First-principles data

formula & symmetry & system & functional & result & measured \\
\hline
Ga4Al3PAs6 & R3m & - & DFT (r2SCAN) & formation energy -0.54 eV per atom & - \\
CsHS3 & P21 & - & r2SCAN+SOC & volume 28.2 Å³ per atom & - \\
Hf2PdAg & Fm-3m & - & PBEsol+SOC & density of states within about 0.2 eV of the Fermi level 1.090 states/eV per atom & - \\
TlIn3H4Se4 & P1 & - & r2SCAN+D3(BJ) & electron effective mass 0.27 electron masses & - \\
scandium(III) selenide (Sc2Se3) & Pnma & - & PBE0+SOC & volume 21.1 Å³ per atom & - \\
BNbO4 & I-4 & - & HSEsol & volume 17.9 Å³ per atom & BNbO4 (I41/amd): volume 8.81 Å³/atom (diffraction) \\
Sn4SiGe5 & Imm2 & - & SevenNet-l3i5 (machine-learned potential) & volume 27.5 Å³ per atom & - \\
V4CrFe & P4/mmm & -1% biaxial strain in the (001) plane & DFT-PBEsol & density of states within about 0.2 eV of the Fermi level 0.653 states/eV per atom; energy relative to the unstrained cell 3.286 meV/atom; mean in-plane stress, positive in tension -4.464 GPa & - \\